Simulation summary

[revPBE] alpha-tellurium dioxide (P4₁2₁2, tetragonal) (remark: of the electrons alone, at long wavelengths): optical index n = 2.24, birefringence Δn = 0.129; vs expt.: refractive index = 2.26 (at 633 nm), size of the birefringence = 0.16 (paratellurite, single crystal, at 589 nm)
[HSE06] cubic scandium oxide (Ia3̄, cubic) (remark: of the electrons alone, at long wavelengths): optical index n = 1.98, birefringence Δn = 0.000; vs expt.: refractive index = 1.91
[HSE06] Bi₂Mo₃O₁₂ (dibismuth trimolybdenum dodecaoxide) (P2₁/c, monoclinic) (remark: of the electrons alone, at long wavelengths): optical index n = 2.10, birefringence Δn = 0.132
[r2SCAN+rVV10 with independent particles and r2SCAN+rVV10's gap] sphalerite zinc telluride, cell and ions relaxed in r2SCAN+rVV10 (remark: at long wavelengths): optical index n = 2.85, birefringence Δn = 0.000; vs expt.: refractive index = 2.91 (cubic (-43m), at 700 nm)
[r2SCAN+D3] tetragonal spinel LiZnNbO4 (P4322) (remark: of the electrons alone, at long wavelengths): optical index n = 2.06, birefringence Δn = 0.0431
[r2SCAN] cubic aluminum phosphide, r2SCAN-D4 optimized structure (remark: of the electrons alone, at long wavelengths): optical index n = 2.70, birefringence Δn = 0.000; vs expt.: refractive index = 3 (zincblende, 300 K)
[B3LYP] CuB2O4 (I-42d) (remark: of the electrons alone, at long wavelengths): optical index n = 1.80, birefringence Δn = 0.0268; vs expt.: refractive index = 1.75 (at 589 nm), size of the birefringence = 0.0031 (at 800 nm, 293 K, static birefringence at the 1.55 eV probe energy)
[PBE0] α-tin selenide (remark: of the electrons alone, at long wavelengths): optical index n = 3.56, birefringence Δn = 0.212; vs expt.: refractive index = 3.595 (long-wavelength limit, n infinity)
[r2SCAN] rutile ZnF2 (P42/mnm), on the r2SCAN+rVV10 structure (remark: of the electrons alone, at long wavelengths): optical index n = 1.56, birefringence Δn = 0.0317; vs expt.: refractive index = 1.497 (rutile, single crystal)
[revPBE+D3] double perovskite strontium aluminum niobate (remark: of the electrons alone, at long wavelengths): optical index n = 2.14, birefringence Δn = 0.000
[BLYP] Ga₂BaSi₂O₈ (C2/c, monoclinic) (remark: of the electrons alone, at long wavelengths): optical index n = 1.67, birefringence Δn = 0.0118
[PBE+U] LiFePO4 (Pnma) (remark: of the electrons alone, at long wavelengths): optical index n = 1.77, birefringence Δn = 0.0264; vs expt.: refractive index = 1.702 (triphylite, at 589 nm, greatest principal value), size of the birefringence = 0.008 (triphylite)
[revPBE] rock-salt calcium selenide (remark: of the electrons alone, at long wavelengths): optical index n = 2.34, birefringence Δn = 0.000; vs expt.: refractive index = 2.274 (B1, at 589 nm)
[HSE06] CoTiO₃ (cobalt titanate) (R3̄, rhombohedral), single point on the r2SCAN geometry (remark: on the structure from r²SCAN, of the electrons alone, at long wavelengths): optical index n = 2.29, birefringence Δn = 0.176
[r2SCAN+U+rVV10 with independent particles and HSE06's gap, at 589 nm] CdCl2-type nickel iodide, r2SCAN+U+rVV10 relaxed structure: optical index n = 2.59, birefringence Δn = 0.118
[HSE06+D3] LiCuVO4 (Imma) (remark: of the electrons alone, at long wavelengths): optical index n = 2.06, birefringence Δn = 0.205